{"compound": "Ti3SeS2", "space_group": "#187", "system": "+1% uniaxial strain parallel to [0001]", "method": "GFN1-xTB (tight binding)", "volume [Å³/atom]": 16.5}
{"compound": "NaLiTaNbO6", "space_group": "#146", "system": "+3.6% uniaxial strain parallel to [0001]", "method": "GGA-PBE", "volume [Å³/atom]": 12.9}
{"compound": "MoReS4", "space_group": "Pm", "system": "+1% biaxial strain in the (001) plane", "method": "PBE+D3(BJ)", "volume [Å³/atom]": 17.2}
{"compound": "CoRu3Si8", "space_group": "#47", "method": "MACE-MPA-0 (machine-learned potential)", "remark": "doubtful: it relaxed to a cell whose proportions differ from the given one's by over 8%", "volume [Å³/atom]": 14.4}
{"compound": "beta-Si3N4", "space_group": "P63/m", "system": "started as P63/m", "method": "GGA-PBE", "volume [Å³/atom]": 10.7, "measured": "volume = 10.40 Å³/atom (295 K, diffraction)"}
{"compound": "NiCu3", "space_group": "#166", "system": "(0001) in-plane biaxial strain of +0.5%", "method": "CHGNet 0.3.0 (machine-learned potential)", "volume [Å³/atom]": 11.6}
{"compound": "La2YScO6", "space_group": "#38", "system": "at p = 15 GPa", "method": "GGA-PBEsol", "volume [Å³/atom]": 13.5}
{"compound": "NiSb", "space_group": "#216", "method": "GGA-PBEsol", "volume [Å³/atom]": 22.7, "measured": "NiSb (P63/mmc): volume = 17.22 Å³/atom (diffraction)"}
{"compound": "WTaCuAl5", "space_group": "#123", "method": "SevenNet-l3i5 (machine-learned potential)", "volume [Å³/atom]": 15.0}
{"compound": "B2NAs", "space_group": "P-6m2", "method": "DFT-LDA", "volume [Å³/atom]": 12.7}
{"compound": "α-CoI2", "space_group": "P-3m1", "method": "rVV10", "remark": "not the ground state", "volume [Å³/atom]": 30.6}
{"compound": "ZrSnSSe3", "space_group": "P3m1", "system": "+1.2% biaxial strain in the (0001) plane", "method": "r2SCAN+rVV10", "volume [Å³/atom]": 25.8}